Q: What does PBE+U give for NaFeO2 (P41212)?
A: The volume per atom is 14 A^3/atom.
When NaFeO2 (Pna21) is measured, the volume is 13.60 Å³/atom (diffraction).

Q: What does PBE+D3(BJ) give for VPt3Se8 (P2/m)?
A: The average DOS within approximately ±0.4 eV of the Fermi level is 0.391 states/eV per atom, the spin polarization ratio near the Fermi energy is 48.77 % and the largest on-site spin moment is 1.454 μB.